First-principles data

| crystal | space group | case | method | remark | result | lab value |
|---|---|---|---|---|---|---|
| rutile TiO2 | P42/mnm, No. 136 | - | PBE | doubtful | minimum optical phonon frequency ω_min at the Γ point (imaginary modes negative) -92.60 1/cm | - |
| hexagonal diamond (C) | - | P = 6 GPa | LCBOP (force field) | - | cell volume per atom 5.6 Å³ per atom | C (P63/mmc) at ambient pressure: volume 5.56 Å³/atom (diffraction) |
| half-Heusler ScPtSb | - | - | LDA | - | hole conductivity effective mass (directional harmonic mean) 0.216 m0 | - |
| ordered PbSe0.5Te0.5 | P4mm, No. 99 | [001] axis strained uniaxially by -1% | MACE-MPA-0 (machine-learned potential) | - | minimum optical phonon frequency ω_min at the Γ point (imaginary modes negative) -41.28 1/cm | - |
| FeCoPtNi | Pmmm, No. 47 | - | revPBE | - | total magnetic moment per atom 1.39 μB/atom | FeCoPtNi (alloy, Fm-3m): saturation moment per atom 1.452 μB (50 K, isothermal magnetization) |
| NaCuH2O2 | P-4m2, No. 115 | - | LDA | doubtful: it includes the strain energy of another functional's geometry | E_f -1.01 eV atom⁻¹ | - |
| RuSnS4 | Cmmm, No. 65 | - | PBEsol | - | DOS within ~0.2 eV of EF 0.556 states/eV per atom | - |
| Nb2CS | Pmc21 | at 4.5 GPa | PET-MAD-S 1.6 (machine-learned potential) | - | cell volume per atom 14.8 Å³ per atom | - |
| Sn2C3Si3 | Cm | +2.25% uniaxial strain along [001] | WC | - | DOS within ~0.2 eV of EF 0.169 states/eV per atom | - |
| δ-GaSe | P63mc | -2.4% biaxial strain in the (0001) plane | PBE+D3(BJ) | - | cell volume per atom 23.6 Å³ per atom | unstrained GaSe (P63mc): volume 24.41 Å³/atom (diffraction) |
| ordered Sn0.5Ge0.5Se0.25Te0.75 | Cm, No. 8 | [001] axis strained uniaxially by +1.5% | PBE | - | cell volume per atom 29.9 Å³ per atom | - |
| InAl5Sb6 | P31m | -2.4% biaxial strain in the (10-10) plane | AM05 | - | effective mass of electrons 0.15 m0 | - |
| WMo2VS8 | Imm2 | +2.25% shear strain between [001] and [010] | GFN1-xTB (tight binding) | doubtful: it relaxed to a cell whose proportions differ from the given one's by over 8% | theoretical bandgap 0.00 eV | - |
| NaMnBi | P4/nmm | - | vdW-DF-cx | - | total magnetic moment per atom 0.00 μB/atom | - |
| ordered Cs0.6Rb0.4Cl | P4/mmm, No. 123 | - | PBE | - | effective mass of electrons 0.37 m0 | - |
| TlGaSe2 | - | freestanding sheet | PBEsol+D3(BJ) | doubtful | valence band maximum below the vacuum level 5.30 eV | - |
| Sr2PbGeO6 | Fm-3m, No. 225 | - | r2SCAN | - | E_f -2.17 eV atom⁻¹ | - |
| wurtzite CdTe | - | [1-100] axis strained uniaxially by -1% | SevenNet-0 (machine-learned potential) | - | cell volume per atom 36.3 Å³ per atom | unstrained CdTe (F-43m): volume 34.01 Å³/atom (diffraction) |
| Sr2TiBiO6 | Fm-3m, No. 225 | - | SevenNet-0 (machine-learned potential) | - | E_f -2.41 eV atom⁻¹ | - |
| WMoN2 | Pnnm | +0.8% biaxial strain in the (001) plane | PBE | - | DOS within ~0.2 eV of EF 0.457 states/eV per atom; average in-plane stress (tensile positive) 5.619 GPa | - |
| Cu4In3GaO8 | P2/m | +2% uniaxial strain along [100] | LDA | doubtful: the gap is so narrow that the bands may be inverted | hole conductivity effective mass (directional harmonic mean) 1.452 m0 | - |
| FeB4 | Pnnm, No. 58 | biaxially strained by -2.4% in the (100) plane | PBEsol | - | theoretical bandgap 0.00 eV | unstrained FeB4 (Pnnm): band gap 0 eV (a metal, no gap) |
| ordered GaTe0.5Se0.5 | P-3m1, No. 164 | biaxially strained by -1% in the (0001) plane | MACE-MPA-0+D3(BJ) (machine-learned potential) | - | cell volume per atom 26.6 Å³ per atom | - |
| BaSrZr2O6 | Amm2 | -1% biaxial strain in the (001) plane | rigid-ion Morse (force field) | doubtful | strain-induced change in total energy 3.187 meV atom⁻¹; average in-plane stress (tensile positive) -3.563 GPa | - |